According to SevenNet-0 (machine-learned potential), PtAuSn8 (C222) has a formation energy of -0.21 eV per atom. According to GGA-PBEsol, PtPdSi (Amm2) has a formation energy of -0.72 eV per atom. At the PET-OMat-S (machine-learned potential) level, CoCuAl2 (Pmn2_1) shows a formation energy of -0.32 eV per atom. According to PET-OMat-S (machine-learned potential), Mn2SiGe (P21) has a formation energy of -0.28 eV per atom. At the MACE-MPA-0 (machine-learned potential) level, InScO3 (R3c) shows a formation energy of -2.68 eV per atom. According to GGA-PBE, NaAgSc2TeSe3 (Pmmm) has a formation energy of -1.05 eV per atom. According to GGA-PBEsol, In2BPSb2 (P3m1) (remark: doubtful: it includes the strain energy of another functional's geometry) has a formation energy of 0.25 eV per atom. According to DFT-LDA, Si3Ge3N8 (C2) has a formation energy of -0.92 eV per atom. According to r2SCAN+D3(BJ), ordered W0.75Mo0.25STe0.25Se0.75 (Pm) has a formation energy of -0.74 eV per atom. According to PET-MAD-S 1.6 (machine-learned potential), C49 HfSi2 (Cmcm) has a formation energy of -0.56 eV per atom. According to GGA-PBE, ordered Ga0.5Al0.5P (Pmc2_1) has a formation energy of -0.52 eV per atom. At the r²SCAN level, Cd5HgS5Se (P31m) shows a formation energy of -0.72 eV per atom. At the GGA-PBEsol level, Ge7C (P3m1) shows a formation energy of 0.35 eV per atom. According to r2SCAN+rVV10, an atomically thin sheet of Hf2ZrS2Se4 (Cm) (1-layer-thick film) (remark: doubtful: it includes the strain energy of another functional's geometry) has a formation energy of -1.59 eV per atom. At the SevenNet-0 (machine-learned potential) level, Sn2SiGeO8 (Pm) shows a formation energy of -1.83 eV per atom. At the GGA-PBE level, WNbV2O8 (Pmmm) shows a formation energy of -2.28 eV per atom. According to GGA-PBEsol, ordered Ta0.25Nb0.75N (Imm2) has a formation energy of -1.31 eV per atom. At the GGA-PBE level, K3S2O (P3) shows a formation energy of -1.02 eV per atom. In experiments on SiO2 (P3121), the formation enthalpy is -910.9 kJ/mol (298 K, Kubaschewski thermochemical tables). According to GGA-PBE, SiO2 (P6222) (remark: doubtful: it includes the strain energy of another functional's geometry) has a formation energy of -2.80 eV per atom. According to GGA-PBEsol, CaHfSi2 (Amm2) (remark: doubtful: it includes the strain energy of another functional's geometry) has a formation energy of -0.59 eV per atom. At the AM05 level, NbNiSi (P4_2/mmc) (remark: doubtful: it includes the strain energy of another functional's geometry) shows a formation energy of -0.10 eV per atom. At the PET-OMat-S (machine-learned potential) level, Th3Ge2 (P4/mbm) shows a formation energy of -0.69 eV per atom. At the rev-vdW-DF2 level, ordered Sc0.5In0.125Al0.25Ga0.125N (P2/m) (remark: doubtful: it includes the strain energy of another functional's geometry) shows a formation energy of -1.30 eV per atom. According to revPBE, Mg2CdO3 (Immm) (remark: doubtful: it includes the strain energy of another functional's geometry) has a formation energy of -1.99 eV per atom. At the GGA-PBE level, ordered BaSi1.25Ge0.75 (C2) (remark: doubtful: it includes the strain energy of another functional's geometry) shows a formation energy of -0.35 eV per atom. At the GGA-PBE level, TiSnSi2O8 (P3m1) (remark: doubtful: it includes the strain energy of another functional's geometry) shows a formation energy of -2.29 eV per atom. At the PET-OMat-S (machine-learned potential) level, In4Al4As3PBi4 (Imm2) shows a formation energy of -0.09 eV per atom. At the r²SCAN level, TiMo3C4 (P-6m2) (remark: doubtful: it includes the strain energy of another functional's geometry) shows a formation energy of -0.11 eV per atom. According to PET-OMAD-S (machine-learned potential), an atomically thin sheet of niobium diselenide (P6_3/mmc) (1-layer-thick film) (remark: doubtful: it includes the strain energy of another functional's geometry) has a formation energy of -0.86 eV per atom. According to GGA-PBE, ordered RuGe0.25Sn0.75 (R3) has a formation energy of 0.07 eV per atom. At the MACE-MPA-0 (machine-learned potential) level, ordered Ta0.5Nb0.5As0.5P0.5 (Pc) shows a formation energy of -0.73 eV per atom. At the PW91 level, VSnO4 (I4_1md) (remark: doubtful: it includes the strain energy of another functional's geometry) shows a formation energy of -1.95 eV per atom.